Benchmark for spinel MnIn2O4

Lattice constant a. Calculations give 9.172 Å with PBE+U, 9.004 Å with PBEsol and 9.123 Å with PBE. Experiment gives 9.007 Å (powder).